DFT results

GaY2As3 (Cmcm), at 6 GPa by AM05 => density of states within about 0.4 eV of the Fermi level 0.203 states/eV per atom
MoRu (No. 187), under biaxial strain of +2.4% in the (0001) plane, other dimensions fixed by PET-OMAD-S (machine-learned potential) => energy relative to the unstrained cell 30.04 meV/atom, mean in-plane stress, positive in tension 13.24 GPa
Ca2ZnN2 (No. 139), (001) biaxial strain, ε = +2.4% by LDA (VWN) => electron effective mass 1.30 electron masses
m-Li2ZrO3 by RPBE => theoretical band gap 3.89 eV; vs experiment: smallest direct gap 5.5 eV (powder, UV-vis diffuse reflectance)